| Compound | Space group | Theory | Remark | Result | experimental value |
|---|---|---|---|---|---|
| Hf9W4As | No. 194 | DFT (r2SCAN) | - | net magnetization 0.00 Bohr magnetons per atom | - |
| K2PdAs2 | Cmcm | DFT (r2SCAN) | - | computed bandgap energy 0.92 eV | - |
| Cu2MgGeTe4 | No. 121 | DFT (r2SCAN) | - | E_f -0.34 eV per atom | - |
| ordered Ga0.5Al0.5N | No. 156 | hybrid DFT (HSE06) | - | computed bandgap energy 4.21 eV | - |
| LaCuO3 | No. 221 | r2SCAN+U | - | average volume per atom 11.4 Å³/atom | LaCuO3 (P4/mmm): volume 11.59 Å³/atom (diffraction) |
| CeNiBi | F-43m | DFT (r2SCAN) | - | average volume per atom 24.2 Å³/atom | - |
| Ca2Pd3Cu | No. 166 | DFT (r2SCAN) | - | calculated density 7.04 g/cm3; energy relative to the most stable decomposition products -29 meV atom⁻¹; E_coh per atom 4.02 eV per atom; Fermi-level density of states 0.36 per eV per atom | - |
| Cu9S5 | R-3m | DFT (r2SCAN) | - | average volume per atom 14.7 Å³/atom | volume 15.33 Å³/atom (diffraction) |
| TaRhGe | No. 62 | DFT (r2SCAN) | - | net magnetization 0.00 Bohr magnetons per atom | - |
| Fe9Ga7O24 | No. 1 | DFT (r2SCAN) | - | E_f -1.83 eV per atom | - |
| Cu2ZrSn(331) surface | No. 225 | DFT (r2SCAN) | perhaps lowered by a distortion | surface energy γ 0.94 J m-2 | - |
| AgGaTe2 | I-42d | r2SCAN+rVV10 | - | B_0 49 GPa | bulk modulus 41.2 GPa (by x-ray diffraction under pressure, on a powder) |